First-principles data

According to r²SCAN, BaYbSi<sub>4</sub>N<sub>7</sub> in P6<sub>3</sub>mc has a density of 5.61 g/cm³. According to r²SCAN, LaYIn4 in Imm2 has a formation energy of -0.60 eV/atom. According to r2SCAN+U, BaMnSnF6 in P3 has a sizes of spin moments (with spin-orbit coupling, Mn) of 4.21 μB. At the r²SCAN level, CaAgP<sub>3</sub>O<sub>9</sub> in P-1 shows a bulk over shear modulus of 2.46, a longitudinal sound speed of 5.34 km/s, a transverse sound speed of 2.74 km/s, a mean sound speed of 3.07 km/s, a Debye temperature of 392 K and a minimum lattice thermal conductivity of 1.1 W/(m K). According to r2SCAN+rVV10, monoclinic K₃Ca₂USe₆ in C2/m, No. 12 has a mean Bader basin volume (K) of 21.5 Å³, a mean Bader basin volume (Ca) of 14.0 Å³, a mean Bader basin volume (U) of 19.8 Å³ and a mean Bader basin volume (Se) of 39.5 Å³. At the r2SCAN+rVV10 level, YMo6Te8 in R-3 shows a unscreened plasma energy of free electrons of 1.31 eV, a least unscreened plasma energy over polarisations of 1.16 eV, a lowest plasmon of 19.57 eV, a sunlight absorbed by an opaque piece of 57 %, a daylight through a 10 nm film of 25 % and a width of hyperbolic range of 0.00 eV. At the r²SCAN level, Ni<sub>4</sub>Al in I4/m shows a mean spins with what they induce (Ni) of 0.38 μB. At the r²SCAN level, SrIrIO<sub>6</sub> in P312 shows an energy above hull of 65 meV/atom, a cohesive energy of 4.25 eV/atom, a density of 6.49 g/cm³ and a formation energy with spin-orbit coupling of -1.225 eV/atom. According to r²SCAN, Sr<sub>3</sub>Te<sub>4</sub>O<sub>11</sub> in P-1 has a volume of 16.8 Å³/atom. When Sr3Te4O11 (P1) is measured, the volume is 16.54 Å³/atom (diffraction). According to r²SCAN, Sc<sub>3</sub>Cu<sub>2</sub>Ge<sub>4</sub> in C2/m has an interband ε2 (3 eV) of 17 and an interband ε2 (5 eV) of 9.8. At the r²SCAN level, Nb<sub>6</sub>FeCo in Pm-3 shows a log moment slope with log volume of 2.05 and a hydrostatic bulk modulus of 179 GPa. According to r²SCAN, Ca<sub>2</sub>Ag<sub>5</sub>Al<sub>5</sub> in Pmmm has a mean Bader basin volume (Ca) of 14.5 Å³, a mean Bader basin volume (Ag) of 24.1 Å³ and a mean Bader basin volume (Al) of 16.6 Å³. According to r2SCAN+rVV10 shifted to the HSE06 gap, C<sub>8</sub>H<sub>13</sub>N<sub>3</sub>O<sub>5</sub> in P2<sub>1</sub> has a refractive index at long wavelengths of 1.61, an electronic permittivity of 2.59, a refractive index at 589 nm of 1.63, a birefringence at long wavelengths of 0.071, a birefringence at 589 nm of 0.075 and a Abbe number of 56. At the r2SCAN+rVV10 level, Cs<sub>5</sub>PmO<sub>4</sub> in Pmmn shows a mean electron effective mass of 0.51 m_e. At the r²SCAN level, NaEuCr2O8 in I-4 shows a hole mass (in the ab plane) of 3.9 m_e and a hole mass (along c) of 7.9 m_e. According to r²SCAN, Ta<sub>5</sub>AlSi<sub>2</sub> in I4/mcm has a states at Fermi level with spin-orbit coupling of 0.15 per eV per atom and a cohesive energy with spin-orbit coupling of 6.91 eV/atom. At the r2SCAN+U level, BaFe<sub>2</sub>(P<sub>2</sub>O<sub>7</sub>)<sub>2</sub> in C2/c shows a mean Bader charge (Ba) of 1.71 e, a mean Bader charge (Fe) of 2.09 e, a mean Bader charge (P) of 3.88 e and a mean Bader charge (O) of -1.53 e. At the r²SCAN level, Y(HSO<sub>4</sub>)<sub>3</sub>·H<sub>2</sub>O in P-1 shows an elastic constant (C24) of -9.7 GPa, an elastic constant (C25) of 3.0 GPa, an elastic constant (C26) of -8.9 GPa, an elastic constant (C34) of -9.4 GPa, an elastic constant (C35) of 3.4 GPa and an elastic constant (C36) of -6.0 GPa. At the r²SCAN level, WFeCo in Imma shows a states at the Fermi level per eV per atom of its element (W 5d) of 1.22, a states at the Fermi level per eV per atom of its element (Fe 3d) of 0.79 and a states at the Fermi level per eV per atom of its element (Co 3d) of 1.10. According to r²SCAN, Au<sub>2</sub>Zn<sub>3</sub>Ga in Pmc2<sub>1</sub> has a resistivity times mean free path along worst axis of 17.0 ×10⁻¹⁶ Ω m². At the r²SCAN level, La<sub>5</sub>Ni<sub>2</sub>Sb in I4/mcm shows a states at Fermi level with spin-orbit coupling of 0.90 per eV per atom. At the r2SCAN+U level, Mn<sub>2</sub>(SO<sub>4</sub>)<sub>3</sub> in C2/c shows a magnetisation of 0.44 T. At the HSE level, Cu3Se2 in R32 shows a sizes of the largest moments within atomic spheres (Se) of 0.16 μB and a sizes of the largest moments within atomic spheres (Cu) of 0.14 μB. At the r2SCAN+rVV10 level, C13H11ClO3 in P21 shows a mean electron effective mass of 4.70 m_e.